DFT results

| compound | space group | functional | average volume per atom [Å³ per atom] | experimental value |
|---|---|---|---|---|
| Cs$_2$CaFeC$_6$N$_6$ | Fm-3m | DFT-r2SCAN | 20.1 | - |
| MnAg$_2$Te$_2$ | Ibam | DFT-PBE | 23.3 | - |
| VLu$_5$K$_6$O$_{12}$ | R3m | r2SCAN+U | 15.2 | - |
| Al$_2$Fe$_3$B$_3$O$_{12}$ | Ia-3d | r2SCAN+U | 8.1 | - |
| orthorhombic CsPbBr3 | Pnma | DFT-PBE | 41.9 | volume 39.66 Å³/atom (293 K, diffraction) |
| Co$_2$BiNaO$_6$ | R3 | DFT-r2SCAN | 10.8 | - |
| Cs2LiRuI6 | P-3m1 | r2SCAN+rVV10 | 37.7 | - |
| ordered Cs$_{0.2}$Li$_{0.8}$Cl | Cmmm | DFT-PBE | 23.1 | - |
| lithium metaphosphate | P4$_1$22 | DFT-r2SCAN | 13.4 | LiPO3 (P21/c): volume 11.91 Å³/atom (diffraction) |
| Rb2AgVSe4 | Fddd | r2SCAN+rVV10 | 30.3 | volume 30.71 Å³/atom (diffraction) |
| Cu$_2$Hf$_3$P$_4$ | P-3m1 | DFT-r2SCAN | 16.7 | - |
| La3SmAl2 | P21/m | DFT-r2SCAN | 30.1 | - |
| CsPSe$_4$ | C2/m | r2SCAN+rVV10 | 40.2 | - |
| AlNaGe | P4/nmm | DFT-r2SCAN | 21.2 | volume 21.46 Å³/atom (diffraction) |
| AgYCdTe3 | R3m | r2SCAN+rVV10 | 32.4 | - |
| CdTi$_2$ | I4/mmm | DFT-PBE | 18.5 | volume 18.36 Å³/atom (diffraction) |
| NaMgZr2F11 | C2/m | DFT-r2SCAN | 14.0 | - |
| Pt$_2$IrCeB | P4mm | DFT-r2SCAN | 15.9 | - |
| K2CuO3 | Cmcm | DFT-r2SCAN | 17.7 | - |
| HgCd4 | P-3m1 | DFT-r2SCAN | 22.6 | - |
| GaFeLa$_2$O$_6$ | R-3 | DFT-r2SCAN | 12.0 | - |
| Mn$_2$F$_3$ | P-3m1 | r2SCAN+U | 13.4 | - |
| RuCa$_3$LiO$_6$ | R-3c | DFT-r2SCAN | 11.9 | - |
| MnNbF6 | Fm-3m | r2SCAN+U | 17.1 | MnNbF6 (R-3): volume 15.07 Å³/atom (4 K, diffraction) |